When Ca<sub>2</sub>GaInN<sub>2</sub> (P4mm) is calculated with HSE06, the mean atomic volume is 17.1 Å3/atom.
When gallium antimonide is calculated with PBEsol, the E<sub>f</sub> is -0.12 eV per atom. Measurements on it find a formation enthalpy of -41.8 kJ/mol (298 K).
We ran PET-MAD-S 1.6 (machine-learned potential) on GaInSr (P3m1) (remark: doubtful: it relaxed to a cell whose proportions differ from the given one's by over 8%) and found that its mean atomic volume is 28.7 Å3/atom.
We ran r2SCAN on Cd<sub>3</sub>S<sub>2</sub>Te<sub>3</sub>Zn<sub>2</sub> (Imm2) and found that its E<sub>f</sub> is -0.66 eV per atom.
We ran vdW-DF-cx on In<sub>2</sub>Se<sub>5</sub> (I4/m) and found that its mean atomic volume is 26.4 Å3/atom.
When GaRh<sub>7</sub> (Fm-3m) is calculated with r2SCAN, the crystal density is 11.96 g/cm3, the mean nearest-neighbour distance is 2.687 angstrom, the cell length a is 7.599 angstrom and the ⟨d<sub>NN</sub>⟩ (Rh site, 12-fold coordination) is 2.687 angstrom.
When InN<sub>6</sub>Sc<sub>4</sub>Y (P-3m1) is calculated with LDA, the mean atomic volume is 11.5 Å3/atom.
When CsF<sub>2</sub> (I4/mmm) (shear strain of +3.6% between the [110] and [001] directions) is calculated with r2SCAN (remark: doubtful: the cell may not be fully relaxed; without LO-TO splitting), the highest-frequency Γ mode without LO–TO splitting is 322 1/cm.
We ran LDA on Ca<sub>3</sub>S<sub>4</sub>Sr (P4/mmm) and found that its Debye temperature Θ<sub>D</sub> from the average sound velocity is 431.8 K.
We ran PBEsol on GaHf<sub>4</sub>Pb (I422) (in the Hf<sub>4</sub>AlPb lattice) (remark: without LO-TO splitting) and found that its highest-frequency Γ mode without LO–TO splitting is 242 1/cm.
We ran r2SCAN on Ga<sub>2</sub>SeTe<sub>2</sub> (Cc) ((010) biaxial strain, ε = -1%) and found that its lowest zone-center optical phonon frequency (negative if imaginary) is 42.06 1/cm, its direction-averaged optical dielectric constant is 8.061 and its long-wavelength index of refraction (isotropic average) is 2.839.
We ran PET-MAD-S 1.6 (machine-learned potential) on brownmillerite barium indate (+1.2% uniaxial strain parallel to [100]) and found that its mean atomic volume is 17.1 Å3/atom. As measured, unstrained Ba2In2O5 (Ima2) has a volume of 16.97 Å³/atom (diffraction).